Calculated properties

Experimentally, CuAlSe2 (I-42d) has a volume of 21.54 Å³/atom (diffraction). CuAlSe2 [C2] was studied in optB88-vdW, where its volume equals 22.2 Å³/atom.

Within DFT (r2SCAN), RbTlTaSBr5 [Imm2] is found to have a volume of 31.8 Å³/atom.

Within DFT (r2SCAN), Co2CuAl4 [I4/mmm, #139] is found to have a volume of 13.2 Å³/atom.

Within DFT-PBEsol, ordered Hf0.5Ti0.5C [Pmmn, #59] is found to have a volume of 11.2 Å³/atom.

Within DFT-PBEsol, CsAcTe2 [R-3m] is found to have a volume of 44.4 Å³/atom.

Within hybrid DFT (HSE06), Cs2CaCl2I2 [I4/mmm] is found to have a volume of 42.0 Å³/atom.

Within hybrid DFT (HSE06), Sr3AsBi [Pmmn, #59] is found to have a volume of 36.5 Å³/atom.

Cu2CdSiTe3S [Pc, #7] was studied in DFT-PBEsol, where its volume equals 25.0 Å³/atom.

La5Ga2 [C2/c, #15] was studied in DFT-PBEsol, where its volume equals 28.9 Å³/atom.

Within hybrid DFT (HSE06), Zn2Sn2P2BiSb [P1] is found to have a volume of 27.3 Å³/atom.

WPt2 [P6/mmm, #191] was studied in EAM (force field), where its volume equals 16.6 Å³/atom.

CdSnTe2 [P4/mmm] was studied in DFT (LDA), where its volume equals 27.8 Å³/atom.

InGa2As2Sb [P1] was studied in hybrid DFT (HSE06), where its volume equals 26.6 Å³/atom.

CoRu5Ni2Cu6 [Amm2, #38] was studied in DFT (r2SCAN), where its volume equals 12.1 Å³/atom.

ZrRh8Sb2 [Immm, #71] was studied in DFT-PBEsol, where its volume equals 15.8 Å³/atom.

Within PET-MAD-S 1.6+D3(BJ) (machine-learned potential), ordered Hf0.5Zr0.5Sn3S8 [Cm, #8] is found to have a volume of 22.9 Å³/atom.

Within DFT (r2SCAN), Mg5ZnGe3O12 [P1, #1] is found to have a volume of 13.3 Å³/atom.

HfZr2 [P6/mmm] was studied in DFT (r2SCAN), where its volume equals 22.6 Å³/atom.

Zr2Ni2Au [P4/mbm, #127] was studied in PET-OMat-S (machine-learned potential), where its volume equals 16.5 Å³/atom.

Within PET-OMAD-S (machine-learned potential), ordered Mg0.8Zn0.2Rh [P4/mmm, #123] is found to have a volume of 14.3 Å³/atom.

ordered CuI0.5Cl0.5 [P-4m2, #115] was studied in SevenNet-0 (machine-learned potential), where its volume equals 23.7 Å³/atom.

Within DFT (r2SCAN), VRu2Ga [Fm-3m, #225] is found to have a volume of 13.3 Å³/atom.

Within SevenNet-l3i5 (machine-learned potential), Y2Sc6Sb3As5 [Imm2] is found to have a volume of 23.7 Å³/atom.

Within DFT-PBEsol, Ba2CdP2 [Cmc21, #36] is found to have a volume of 29.6 Å³/atom.

AgCo3CuAl3 [P4mm, #99] was studied in DFT (r2SCAN), where its volume equals 13.1 Å³/atom.

NiRhAl4 [P4/mmm, #123] was studied in mBEEF, where its volume equals 15.5 Å³/atom.

CdZn2O3 [Cc, #9] was studied in DFT (r2SCAN), where its volume equals 13.1 Å³/atom.

In experiments on Ba2CaWO6 (I4/m), the volume is 14.81 Å³/atom (diffraction). barium calcium tungstate (Ba2CaWO6) [C2/m, #12] was studied in DFT-PBEsol, where its volume equals 14.6 Å³/atom.

Within DFT-PBEsol, K8CoCuP4 [P2/m, #10] is found to have a volume of 32.3 Å³/atom.

Within SevenNet-0+D3(BJ) (machine-learned potential), RbTe [P-62m] (remark: doubtful: it relaxed to a cell whose proportions differ from the given one's by over 8%) is found to have a volume of 44.3 Å³/atom.

Ba2Pd2LiAgZn2 [Pm, #6] was studied in r2SCAN+D3(BJ)-ATM, where its volume equals 24.3 Å³/atom.

Within DFT-PBEsol, ordered In0.4Ga0.2Al0.4As [C2/m, #12] is found to have a volume of 20.1 Å³/atom.